crystal, space group, case, functional, result, observed
trigonal C1 Nb1 Ti1, P-3m1, "P-3m1 ordering, 12% unlike pairs", r²SCAN, lattice constant a 3.099 Å; lattice constant c 19.79 Å; density 6.167 g/cm³; mean distance to the nearest neighbour 2.154 Å, -
orthorhombic Ba1 Bi2 Co1, Cmcm, spin-restricted, r²SCAN, lattice constant a 4.957 Å; lattice constant b 18.60 Å; lattice constant c 4.950 Å; density 8.940 g/cm³; mean distance to the nearest neighbour 2.854 Å, -
trigonal Co1 Ni3 Sn2, P-3m1, -, r²SCAN, lattice constant a 4.222 Å; lattice constant c 5.236 Å; density 9.707 g/cm³; mean distance to the nearest neighbour 2.502 Å; shortest distance from Sn to its first shell of neighbours 2.444 Å; longest distance from Sn to its first shell of neighbours 2.811 Å, -
Hf2CSe MAX phase, -, +0.8% isotropic strain within the (0001) plane, r²SCAN, lattice constant a 3.457 Å; lattice constant c 12.33 Å; density 11.66 g/cm³; mean distance to the nearest neighbour 2.424 Å; shortest distance from Se to its first shell of neighbours 2.771 Å; longest distance from Se to its first shell of neighbours 2.771 Å, "unstrained Hf2CSe (P63/mmc): a = 3.42 Å (powder, 303 K, X-ray diffraction)"
SnPt4Se10, C2/m, at 3 GPa, r2SCAN+D3(BJ), lattice constant a 21.43 Å; lattice constant b 3.742 Å; lattice constant c 8.236 Å; density 9.083 g/cm³; mean distance to the nearest neighbour 2.518 Å; mean distance from the Se site to its 3 nearest neighbours 2.541 Å, -
rhombohedral Ga2 In5 P1 Sb6, R3m, -, r²SCAN, lattice constant a 4.488 Å; lattice constant c 77.03 Å; density 5.468 g/cm³; mean distance to the nearest neighbour 2.699 Å; shortest distance from In to its first shell of neighbours 2.685 Å; longest distance from In to its first shell of neighbours 2.846 Å, -
Hf3TiS4Se4, P-3m1, -, r2SCAN+D3(BJ), lattice constant a 3.635 Å; lattice constant c 24.00 Å; density 6.210 g/cm³; mean distance to the nearest neighbour 2.571 Å, -
PdAu2InBi, P3m1, -, r²SCAN, lattice constant a 4.568 Å; lattice constant c 13.52 Å; density 11.21 g/cm³; mean distance to the nearest neighbour 2.718 Å, -